Calculated properties

CrTe₂ (chromium ditelluride), 2D sheet
functional: DFT (PBE)
density of states N(E) averaged over approximately EF ± 0.4 eV: 0.448 states/eV per atom
largest local magnetic moment (spin contribution): 2.996 μB

Ag2 Cu1 Sn1 [P2₁/m], uniaxially strained by +1% along [001]
functional: DFT (PBEsol)
d_max from Cu to its first coordination shell: 3.056 Å
mean transverse normal strain: -0.405 %

Sr2ZrHfO6 [Amm2], at 4 GPa
functional: DFT (PBE)
unit-cell edge length a: 8.244 Å
unit-cell parameter b: 5.828 Å
lattice parameter c: 5.844 Å
ρ: 6.399 g/cc
average nearest-neighbor distance: 2.183 Å
shortest center-to-vertex distance in the O coordination polyhedron: 2.038 Å

TaSnS2 [P63/mmc], +2% biaxial strain in the (0001) plane, other dimensions held
functional: DFT (PBEsol)
density of states N(E) averaged over approximately EF ± 0.2 eV: 0.297 states/eV per atom
strain energy: 9.940 meV atom⁻¹
average of the two in-plane principal stresses (tension taken as positive): 3.877 GPa

ordered GaSe₀.₅S₀.₅ [P6̄m2], uniaxially strained by -1% along [11̄00]
functional: HSE06@PBE
calculated smallest valence-to-conduction band gap at the same k-point: 1.913 eV

NaLaTi₂O₆ (sodium lanthanum titanate) [P4/mmm]
functional: DFT (PBE)
remark: doubtful
direction-averaged hole mass mh (harmonic mean): 1.211 m₀

K2OsBr6 [Fm-3m]
functional: DFT-LDA
volume: 27 Å3/atom
measured: volume = 30.35 Å³/atom (diffraction)

BiSbS3, sheet
functional: DFT-LDA
lowest zone-centre optic mode frequency (negative when imaginary): 52.66 cm-1

Co4 Ni1 Y1 [P6̄m2]
functional: DFT (PBE)
magnetic moment: 1.0 μB per atom

ordered In₀.₅Ga₀.₅Se [P4/mmm], (001) in-plane biaxial strain of +3%
functional: DFT (PBE)
density of states N(E) averaged over approximately EF ± 0.2 eV: 0.400 states/eV per atom

Ge1 N2 O1 Si1 [P2₁]
functional: HSE06@PBE
calculated energy band gap: 5.5 eV

ZrO2 [Pca21], +1% biaxial strain in the (100) plane
functional: DFT (PBEsol)
lowest zone-centre optic mode frequency (negative when imaginary): 119.4 cm-1
average high-frequency dielectric constant: 5.529
static refractive index n(0) averaged over directions: 2.351
measured: unstrained ZrO2 (phase not stated): electronic permittivity = 4.8 (from refractive index squared), refractive index = 2.19

CdI2-type tin diselenide, sheared by +5.4% between the [11̄00] and [0001] axes
functional: TASK
remark: doubtful
CBM effective mass: 0.37 m₀
measured: unstrained SnSe2 (trigonal, P-3m1): electron mass = 2.9 m_e (density-of-states)

Na1 Sb1 [P2₁/c], (100) in-plane biaxial strain of -1.6%
functional: r²SCAN+rVV10
direction-averaged hole mass mh (harmonic mean): 0.850 m₀

ordered LiCl₀.₇₅Br₀.₂₅ [R3̄m], 8 GPa
functional: HSE06 hybrid DFT
calculated energy band gap: 6.8 eV

Se1 Ta3 Te5 [Cm]
functional: PET-OMat-S (machine-learned potential)
G_VRH: 41.26 GPa
Young's modulus (Voigt–Reuss–Hill average): 96.74 GPa
ν_VRH: 0.172
longitudinal wave speed cL in a polycrystal: 3.388 km/s
S-wave velocity of the polycrystalline material: 2.131 km/s
Debye temperature from elastic constants: 237.0 K

As1 Si1 Ta1 [P4/nmm], (001) in-plane biaxial strain of +1%
functional: DFT (PBEsol)
volume: 16 Å3/atom
measured: unstrained As1 Si1 Ta1 (P4/nmm): volume = 16.03 Å³/atom (diffraction)

Bi1 Hf2 K1 O6 [P4/mmm]
functional: MACE-MPA-0 (machine-learned potential)
compression modulus: 167 GPa

Mo2 Si1 [I4/mcm]
functional: DFT (PBEsol)
density of states N(E) averaged over approximately EF ± 0.2 eV: 0.759 states/eV per atom

CrMoN2 [P-3m1]
functional: SevenNet-l3i5 (machine-learned potential)
formation energy from the elements: -0.4 eV atom⁻¹

Fe1 Si3 Tm3 [C2/m]
functional: DFT (PBE)
formation energy from the elements: -0.8 eV atom⁻¹

NiCu3 [R-3m]
functional: r2SCAN meta-GGA
density of states N(E) averaged over approximately EF ± 0.2 eV: 0.508 states/eV per atom
mean magnitude of the group velocity on the Fermi surface: 5.591 10⁵ m/s

ScP (scandium phosphide) [Fm3̄m], constrained to the PrP lattice
functional: LAK
remark: doubtful: the gap is so narrow that the bands may be crossed or inverted
calculated energy band gap: 0.1 eV

Cu2 In1 O4 Sc1 [P3̄m1]
functional: GLLB-SC
CBM effective mass: 0.52 m₀

wurtzite aluminum phosphide
functional: PET-OMat-S (machine-learned potential)
G_VRH: 46.34 GPa
Young's modulus (Voigt–Reuss–Hill average): 117.2 GPa
elastic constant C11: 150.8 GPa
elastic constant C12: 59.40 GPa
elastic constant C13: 39.01 GPa
elastic constant C33: 171.6 GPa

Nb1 S5 Ta1 [Pmm2]
functional: DFT (PBE)
remark: doubtful: it relaxed to a cell whose proportions differ from the given one's by over 8%
CBM effective mass: 0.84 m₀

InAl2 [P-3m1]
functional: DFT (PBEsol)
density of states N(E) averaged over approximately EF ± 0.2 eV: 0.418 states/eV per atom
mean magnitude of the group velocity on the Fermi surface: 13.03 10⁵ m/s

ordered InTe₀.₅Se₀.₂₅S₀.₂₅ [P3m1], (0001) in-plane biaxial strain of -0.5%
functional: HSE06 hybrid DFT
calculated energy band gap: 0.6 eV

Co1 F8 Hf1 Li2 [I4̄]
functional: PBE+U
unit-cell edge length a: 5.029 Å
lattice parameter c: 10.38 Å

Ba3 O9 Ti2 Zr1 [Cmm2], (100) in-plane biaxial strain of -0.8%
functional: PET-MAD-S 1.6 (machine-learned potential)
volume: 13 Å3/atom

atokite (Pd₃Sn), uniaxially strained by +0.5% along [111]
functional: DFT (PBE)
lowest zone-centre optic mode frequency (negative when imaginary): 100.1 cm-1

ordered Hf₀.₂₅Ti₀.₇₅N [R3̄m], uniaxially strained by -1% along [0001]
functional: r2SCAN meta-GGA
volume: 10 Å3/atom